Calculated properties

cubic GdBe$_2$ (space group Fd-3m, cubic) | r²SCAN+rVV10 | net spin moment 0.00 μB per atom
orthorhombic CaAgN (space group Fddd, orthorhombic) | r²SCAN+rVV10 | calculated band-gap energy 0.87 eV
tetragonal Li$_2$NiF$_6$ (space group P4$_2$/mnm, tetragonal) | r²SCAN+U | calculated band-gap energy 2.41 eV
tetragonal CdNi$_2$F$_6$ (space group P4$_2$/mnm, tetragonal) | r²SCAN+U | shear modulus 30 GPa | elastic modulus 81 GPa
rhombohedral MnTcO$_3$ (space group R3c, rhombohedral), j: 0.35, double counting: following, kelvin: 600 | PBEsol+DMFT at 600 K with J = 0.35 eV, paramagnetic | charge gap of the paramagnetic DMFT solution 0.6 eV | largest long-lived local moment of the paramagnet along a single axis from dynamical mean-field theory 4.8 μB | largest instantaneous local magnetic moment along one axis from DMFT 4.79 μB
monoclinic C$_2$S$_2$Cl$_4$ (space group P2$_1$/c, monoclinic) | r²SCAN+D4 | volume per atom 22.1 Å³/atom
hexagonal URhGe (uranium rhodium germanium) (space group P-62m, hexagonal) | r2SCAN meta-GGA | E$_f$ -0.72 eV per atom
Nd4Ni5Ga3 (space group Pm) | GGA-PBE | calculated density 7.84 g/cm3 | energy relative to the most stable decomposition products 33 meV/atom | N(E$_F$) 0.69 per eV per atom
TiRuOsGe (space group P4/nmm) | GGA-PBE | calculated density 12.03 g/cm3 | energy relative to the most stable decomposition products 20 meV/atom | cohesive energy 6.56 eV per atom | N(E$_F$) 0.03 per eV per atom
Ag2VO4 (space group P-1), pH: 7 | a Pourbaix diagram (r²SCAN, with tabulated energies of ions and oxides) | energy above the Pourbaix hull at pH = 7 and E = 1.23 V 0.08 eV per atom | dissolved plus gaseous atom fraction on an O- and H-free basis (pH = 7, E = 1.23 V) 100 % | volume ratio of oxygen-containing solid products to the parent phase at pH 7 and 1.23 V 0.0
rhombohedral Sn$_2$Mo$_3$O$_8$ (space group R3m, rhombohedral) | HSE06 hybrid DFT | calculated band-gap energy 2.03 eV
trigonal SrRu$_2$O$_6$ (space group P-31m, trigonal) | GGA-PBE | calculated band-gap energy 0.41 eV; vs observed: band gap = 0.4 eV (single crystal, 10 K, Ru L3 RIXS)
AgInSn2S6 (space group I41/amd) | r2SCAN meta-GGA | net spin moment 0.00 μB per atom
Sr2Sb2Te (space group I4/mmm) | r2SCAN meta-GGA | volume per atom 33.7 Å³/atom
cubic Rb$_2$TlLuBr$_6$ (space group Fm-3m, cubic) | r²SCAN+rVV10 | calculated density 4.34 g/cm3 | energy relative to the most stable decomposition products 79 meV/atom | cohesive energy 3.51 eV per atom
tetragonal BaDy$_2$PdO$_5$ (space group P4/mbm, tetragonal) | HSE06 hybrid DFT (remark: 4f moments left out) | net spin moment 0.00 μB per atom